DFT results

Calculations on GaSc (Pm-3m) with r²SCAN yield a V/N of 18.6 Å^3/atom. In the lab, GaSc (Cmcm) shows a volume of 19.98 Å³/atom (diffraction). Calculations on CuMgLaP2 (P3m1) with r²SCAN yield a V/N of 20.6 Å^3/atom. With r2SCAN+rVV10, we obtain for GaIn2SbSe3 (P3m1) a V/N of 29.0 Å^3/atom. With r²SCAN, we obtain for Tl2CdSb (P4/nmm) a V/N of 29.0 Å^3/atom. With r2SCAN+D4, we obtain for ScOF (R-3m) a V/N of 10.7 Å^3/atom. As measured, ScOF (P21/c) has a volume of 11.46 Å³/atom (diffraction). With r²SCAN, we obtain for ZrSc3Sb2 (I4/mmm) a V/N of 23.1 Å^3/atom. With r²SCAN, we obtain for RbClF2 (R-3m) a V/N of 25.8 Å^3/atom. With r2SCAN+D4, we obtain for Mo2AsTeSe3 (P-3m1) a V/N of 22.7 Å^3/atom. Calculations on Hg4B6O13 (I-43m) with r²SCAN yield a V/N of 10.7 Å^3/atom. With GGA-PBEsol, we obtain for NbCaB4 (P6/mmm) a V/N of 10.3 Å^3/atom. With r2SCAN+rVV10, we obtain for BaLiBr3 (Cmcm) a V/N of 28.4 Å^3/atom. With r²SCAN, we obtain for AlMoSi (Fdd2) a V/N of 14.2 Å^3/atom. Calculations on TiFeOsSi (P3m1) with r²SCAN yield a V/N of 12.5 Å^3/atom. Calculations on HgPd2 (Immm) with r2SCAN+rVV10 yield a V/N of 16.3 Å^3/atom. With r²SCAN, we obtain for TcH2 (Fm-3m) a V/N of 6.7 Å^3/atom. Calculations on Ta2CaNaN4 (R-3m) with r2SCAN+rVV10 yield a V/N of 11.8 Å^3/atom. Calculations on HfCs2Cl6 (P63mc) with r²SCAN yield a V/N of 31.6 Å^3/atom. Calculations on AuLi5N2 (P-3m1) with r²SCAN yield a V/N of 11.3 Å^3/atom. With r²SCAN, we obtain for Ca(SCN)2 (Pnnm) a V/N of 20.3 Å^3/atom. As measured, Ca(SCN)2 (C2/c) has a volume of 17.37 Å³/atom (diffraction). Calculations on vacancy-ordered double perovskite TiRb2Br6 with r2SCAN+rVV10 yield a V/N of 31.2 Å^3/atom. Calculations on PtLi4H6 (C2/m) with r²SCAN yield a V/N of 9.4 Å^3/atom. Calculations on rhombohedral BiI3 (R-3) with r2SCAN+D4 yield a V/N of 44.1 Å^3/atom. When it is measured, the volume is 42.23 Å³/atom (diffraction). Calculations on Be2Rb2O3 (Immm) with r2SCAN+rVV10 yield a V/N of 19.0 Å^3/atom. Calculations on BiHgCs (Cmcm) with r2SCAN+rVV10 yield a V/N of 45.1 Å^3/atom.